Calculated properties

| formula | symmetry | case | method | result | experiment |
|---|---|---|---|---|---|
| MoIrSi | No. 62 | - | r²SCAN-L | density of states within about 0.4 eV of the Fermi level 0.708 states/eV per atom | - |
| ordered Si0.5Ge0.25Sn0.25 | No. 40 | (1 0 0) surface plane, 8.0 Å film, hydrogen-capped | r2SCAN | electron affinity 3.50 eV | - |
| L12 VRh3 | - | (3 1 1) surface plane, 5.7 Å film | HSE12s | work function 4.31 eV | - |
| Li2Ba2ZrS5 | No. 12 | (0 1 0) surface plane, 8.0 Å film | mTASK | ionization energy 4.93 eV | - |
| TiMn3 | No. 156 | neutral manganese antisite on the titanium site (next to 12 Mn and 4 Ti), 36-atom cell, Mn-rich | PBEsol | defect formation energy 0.27 eV | - |
| Zn4Al | - | (10-11)-oriented slab, about 10 Å thick ({733} on the underlying cubic axes) | HSE06 | calculated band gap 0.00 eV | - |
| CdInGaSiAs4 | No. 82 | - | HSE06 | calculated band gap 1.14 eV | - |
| Sc4BiTeSe2 | I-4m2 | - | PET-OMat-S (machine-learned potential) | shear modulus (Hill average) 30.80 GPa; Young's modulus (Hill average) 80.22 GPa; highest zone-centre vibration of the computed cell 236.2 cm⁻¹; energy of mixing from Sc4BiTe3 and Sc4BiSe3 in the I4/mmm structure 7.603 meV/atom; Poisson's ratio (Hill average) 0.302; longitudinal speed of sound in a polycrystal 4.290 km/s | - |
| Hf5IrGa2 | Fmmm | neutral Hf vacancy (4-fold site), 32-atom cell | HSE06 | density of states within about 0.4 eV of the Fermi level 0.764 states/eV per atom | - |
| CsCl-type ScZn | - | (1 1 0) surface plane, 11.7 Å film | LDA | work function 4.03 eV | - |
| MgLa2InN | P4/mmm | neutral In interstitial, 30-atom cell | PBEsol | density of states within about 0.4 eV of the Fermi level 0.479 states/eV per atom | - |
| Co2Pd2Ni | No. 160 | (11-20) surface plane, 5.2 Å film | EAM (force field) | surface energy 1.87 J/m2 | - |
| tetragonal Cr2B | - | - | r²SCAN-L | volume 9.2 Å³/atom | volume = 9.67 Å³/atom (diffraction) |
| Ru3CoAl4 | No. 139 | (1 0 0) surface plane, 10.4 Å film | r2SCAN | surface energy 2.49 J/m2 | - |
| Pd4NiAl5 | No. 123 | - | r²SCAN+rVV10 | energy of formation -0.84 eV/atom | - |
| Ca2ScRh7P3 | No. 119 | neutral calcium vacancy, 26-atom cell | r2SCAN | density of states within about 0.4 eV of the Fermi level 0.620 states/eV per atom | - |